formula	symmetry	case	lab value	theory	remark	highest Γ-point phonon frequency [cm^-1]
hexagonal diamond Si	-	uniaxially strained by -1% along [0001]	unstrained Si (4-layer polytype, P63/mmc): highest zone-centre phonon 516 cm⁻¹ (powder, Raman at room temperature)	DFT (r2SCAN)	without LO-TO splitting	520
GeSi7C8	F-43m	-	-	DFT (r2SCAN)	without LO-TO splitting	839